- tribarium silicate (I4/mcm, tetragonal): r2SCAN theoretical electronic band gap 4.0 eV
- V Σ5(310) with two C: our DFT code (PBE) segregation energy E_seg -1.65 eV per solute, grain boundary embrittling potency -1.13 eV per solute, grain boundary excess length 0.310 Å
- CdP2H6I2 (Cmc21): r²SCAN+rVV10 mean atomic volume 20 Å³ per atom
- lithium yttrium zirconium telluride LiYZrTe4 (P3m1, trigonal): r²SCAN+D4 formation energy -1.3 eV atom⁻¹
- Al(0.155% Y) with Σ5(310) grain boundaries and 120 nm grain size: PBE segregation energy in McLean's isotherm solute content of the grain interiors 0.049 at%
- Sr4Ti3GeO12 (Im-3m, cubic): rev-vdW-DF2 theoretical electronic band gap 2.2 eV
- bismuth rhodium telluride BiRhTe (P2_13, cubic): r²SCAN+rVV10 formation energy -0.4 eV atom⁻¹
- Pt3Co/Pd(111) under −1% strain: our DFT code (PBE) center of the d band -2.22 eV, lowest swap energy with the first subsurface layer -0.49 eV, height of OH above the scaling line 0.22 eV, overpotential η of oxygen reduction 0.955 V, hydrogen overpotential 0.42 V
- beryllium-doped diamond (C) with [Be] = 10^17.3 cm⁻³ grown at 850 °C: VASP (PBEsol with hybrid band edges) (remark: an upper limit) log₁₀(compensating charge density/cm⁻³) 12, log10 of the solubility limit in cm⁻³ 10.00
- palladium bismuth arsenide Pd6Bi2As (P-62m, hexagonal): r2SCAN theoretical electronic band gap 0.0 eV
- Tl2BaXeSe2 (R-3m, rhombohedral), (0001) slab: band alignment in G0W0 (on r²SCAN's bands) IP (G0W0) 5.30 eV, EA (G0W0) 2.13 eV
- Ag11Bi (C2/m): PBEsol formation energy 0.0 eV atom⁻¹
- Cs-Pd-Bi compound CsPd3Bi2 (P-3m1, trigonal): r²SCAN+rVV10 formation energy -0.4 eV atom⁻¹
- Y2O3 containing four-coordinated fluorine next to tin at a relative chemical potential Δμ(O) of −3 eV: VASP (HSE06 single points, Freysoldt) thermal depth of the first trapped electron 2.05 eV, ionic relaxation energy for the first excess electron 1.56 eV, optical ionization energy of the first trapped electron 3.61 eV
- spinel cadmium gallate (Fd-3m, cubic): HSE06 theoretical min. direct gap 3.50 eV; vs experiment: band gap = 3.5 eV (powder, diffuse reflectance)
- rubidium niobium vanadium oxide Rb2NbVO6 (Pmc2_1, orthorhombic): r2SCAN formation energy -2.6 eV atom⁻¹
- Pa-Hg compound PaHg3 (Fm-3m, cubic): r2SCAN mean atomic volume 24 Å³ per atom
- Y-Ni-Al compound YNiAl2 (Cmcm, orthorhombic): r2SCAN net magnetization 0.0 μ_B/atom
- orthorhombic bismuth triborate: r2SCAN net magnetization 0.0 μ_B/atom
- magnesium orthosilicate (Fddd, orthorhombic): r2SCAN formation energy -3.0 eV atom⁻¹; vs experiment: Mg2SiO4 (Pnma): formation enthalpy = -2176.9 kJ/mol, or -3.2232 eV/atom (single crystal, 298.15 K, HF solution calorimetry)
- TlPb2Cl2F5 (C2/m, monoclinic): r²SCAN+rVV10 theoretical electronic band gap 2.3 eV
- GaAs:Be (N_Be = 10^19.7 cm⁻³, T_growth = 800 °C, anion share = 0.5): HSE (33% exact exchange) defect energies in mass action log10 of the hole concentration in cm⁻³ 19.70, μ − μ_sat -0.119 eV
- tantalum niobium mercury carbide Ta4Nb2Hg3C3 (P-3m1, trigonal): r²SCAN, for its lowest face specific surface energy 0.34 J/m2, work function Φ 4.57 eV
- KBi2CuS4 (P2/m): PBEsol mean atomic volume 24 Å³ per atom; vs experiment: KBi2CuS4 (Cmc21): volume = 24.71 Å³/atom (diffraction)
- cesium antimony chloride (R3m, rhombohedral): r²SCAN+rVV10 mean atomic volume 31 Å³ per atom; vs experiment: Cs3Sb2Cl9 (P321): volume = 33.68 Å³/atom (diffraction)
- Si: the Si(001) surface with 2 As, 1 P and 1 H added, structure 864e29: our DFT code (PBEsol) E_rel (start = 0) -2.45 eV
- Ca2(PF6)2ClF (P-1, triclinic): r2SCAN theoretical electronic band gap 6.5 eV
- Al2GeTe4 (R-3m, rhombohedral): r²SCAN+rVV10 theoretical min. direct gap 1.66 eV
- Y-Ru-Al compound Y2Ru2Al (P4/mbm, tetragonal): r2SCAN mass density 6.80 g/cm³, energy above the convex hull of competing phases 49 meV/atom, E_coh per atom 5.34 eV atom⁻¹, density of states at the Fermi level 0.43 per eV per atom
- radium nickel palladium silicide RaNiPdSi2 (Pbcm, orthorhombic): r²SCAN+rVV10 formation energy -0.6 eV atom⁻¹
- pyrochlore lanthanum zirconate: r2SCAN formation energy -3.8 eV atom⁻¹; vs experiment: formation enthalpy = -4102 kJ/mol, or -3.865 eV/atom (powder, 298 K, high-temperature oxide melt drop solution calorimetry)
- copper rhodium tin sulfide CuRhSnS4 (Imma, orthorhombic), (101) slab, a different cut: r2SCAN (remark: may be polar) surface energy 0.6 J/m2